Simulation summary

We ran hybrid DFT (HSE06) on magnesium metasilicate post-perovskite (-1% axial strain in the [010] direction) and found that its theoretical min. direct gap is 7.119 eV. Experimentally, unstrained MgSiO3 (enstatite, Pbca) has a band gap of 8.8 eV (300 K, normal-incidence specular reflectance). We ran HSE06+D3(BJ) on trigonal ordered In0.5Ga0.5S0.25Te0.75 (P3m1) and found that its theoretical min. direct gap is 0.938 eV. We ran DFT (r2SCAN) on AgAlTe2 (Pmn21) (+1.6% biaxial strain in the (100) plane) and found that its theoretical min. direct gap is 0.384 eV. Experiment gives unstrained AgAlTe2 (I-42d) a band gap of 2.27 eV (300 K, room-temperature measurement quoted from Tell et al.). We ran hybrid DFT (HSE06) on BaAl2O4 (P6322) (+1.5% uniaxial strain along [1-100]) and found that its theoretical min. direct gap is 5.715 eV, its E_strain is 1.180 meV per atom and its uniaxial normal stress (compression negative) is 1.684 GPa. In the lab, BaAl2O4 (P63) shows an optical gap of 6.5 eV (roughly, at 10 K, by ultraviolet excitation spectroscopy, on a powder). When trigonal ordered Cd0.75Hg0.25S0.25Te0.75 (P3m1) (-0.5% axial strain in the [11-20] direction) is calculated with DFT (r2SCAN), the theoretical min. direct gap is 0.228 eV. We ran hybrid DFT (HSE06) on tetragonal MgAg2SiTe4 (I-42m) (biaxial ε∥ = -2%, (100) plane) and found that its theoretical min. direct gap is 1.374 eV, its E_strain is 3.484 meV per atom and its average of the two in-plane principal stresses (tension taken as positive) is -0.893 GPa. We ran hybrid DFT (HSE06) on cubic LiHfIrSi (F-43m) and found that its theoretical min. direct gap is 3.091 eV. We ran hybrid DFT (HSE06) on orthorhombic Ag2HgSnS2Se2 (Fmm2) and found that its theoretical min. direct gap is 0.614 eV. When LiTiRuBi (F-43m) is calculated with DFT (LDA), the theoretical min. direct gap is 1.350 eV. When LiTaIrIn (F-43m) is calculated with hybrid DFT (HSE06), the theoretical min. direct gap is 1.974 eV. We ran HISS+SOC on palmierite-type strontium orthovanadate and found that its theoretical min. direct gap is 6.459 eV. Experimentally, it has an optical gap of 3.85 eV (rhombohedral, fundamental absorption boundary, optical absorption). When trigonal BaZrWO6 (P312) is calculated with DFT (r2SCAN), the theoretical min. direct gap is 3.827 eV. We ran HSE06+D3(BJ) on Mg2In2Se3Te2 (P-3m1) and found that its theoretical min. direct gap is 2.039 eV and its orientationally averaged effective hole mass (harmonic average) is 0.333 m₀. When delafossite LaCuO2 (R-3m) (biaxial ε∥ = -2.4%, (0001) plane) is calculated with rev-vdW-DF2, the theoretical min. direct gap is 2.809 eV. We ran HSEsol on ScCuSnS3 (P21/m) (on the lattice of YCuSnS3) and found that its theoretical min. direct gap is 2.029 eV. When Sn3PtS6Se2 (P3m1) (+2.4% uniaxial strain along [11-20]) is calculated with r²SCAN+rVV10, the theoretical min. direct gap is 1.403 eV. When rhombohedral ordered ZnS0.5Te0.5 (R3m) is calculated with HISS+SOC, the theoretical min. direct gap is 1.264 eV. When rhombohedral BeCd4SSe4 (R3m) is calculated with DD-r²SCANH, the theoretical min. direct gap is 2.196 eV. When tetragonal ordered AlP0.5As0.25Sb0.25 (I-4) is calculated with DFT (r2SCAN), the theoretical min. direct gap is 1.526 eV. When tetragonal MgInAlSe4 (I-4) (under biaxial strain of +1.5% in the (110) plane, other dimensions fixed) is calculated with DD-RSH-CAM, the theoretical min. direct gap is 3.289 eV. We ran HISS on monoclinic strontium titanium oxide (P21/m) and found that its theoretical min. direct gap is 6.770 eV. As measured, SrTiO3 (cubic perovskite, Pm-3m) has a smallest direct gap of 3.77 eV (single crystal, 300 K, spectroscopic ellipsometry). We ran HISS on InAl3P4 (P3m1) (+2.25% shear strain between [0001] and [1-100]) and found that its theoretical min. direct gap is 2.864 eV. When LiHg2AlSe4 (I-4) (+2% biaxial strain in the (110) plane) is calculated with LC-ωPBE+SOC, the theoretical min. direct gap is 5.989 eV. When orthorhombic ordered Cd0.2Zn0.8S0.2Se0.8 (Imm2) is calculated with hybrid DFT (HSE06), the theoretical min. direct gap is 2.316 eV.